MgZn4Te5 in P3m1 by HSEsol → V/N 29 A^3/atom
Hf in P6/mmm by r²SCAN → V/N 22 A^3/atom; vs experiment: Hf (P63/mmc): volume = 22.38 Å³/atom (diffraction)
hexagonal ZnTiO3 by HSE → V/N 10 A^3/atom
Nb2C in P-3m1, no. 164 by r²SCAN → V/N 14 A^3/atom
AlSnO3 in P-31m by r²SCAN → V/N 14 A^3/atom
Fe4Ge3As in Pm, no. 6 by r²SCAN → V/N 14 A^3/atom
Ca6VO8 in Fm-3m, no. 225 by r²SCAN → V/N 14 A^3/atom
Li4Mn3O8 in R-3m, no. 166 by r²SCAN+U → V/N 9 A^3/atom